Crystal	Symmetry	Functional	Mean atomic volume [Å^3/atom]	observed
TlCu₂Te₂	I4/mmm	HSEsol	23.8	-
CsAuO	Pnma	r²SCAN+rVV10	28.5	CsAuO (I4/mmm): volume 26.54 Å³/atom (diffraction)
Ba₂InO₃I	P4/nmm	r²SCAN+rVV10	21.7	-
NaFe₁₁O₁₆	Cm	r²SCAN+U	11.0	-
MgScReO₆	P1̄	r²SCAN+rVV10	12.6	-
K₂NbVS₄	Pmma	r²SCAN+rVV10	19.6	-
monoclinic SrC₂	-	HSE06	19.3	volume 19.25 Å³/atom (diffraction)
cubic Laves phase GdFe₂	-	PBE	16.2	-
Co₅H₃	C2/m	r²SCAN	7.3	-
SrAl₂	I4₁/amd	PBE	27.5	-
Pb₄SeBr₆	Imm2	r²SCAN	31.7	-
K2AgP	Cmcm	r²SCAN	28.1	volume 28.14 Å³/atom (diffraction)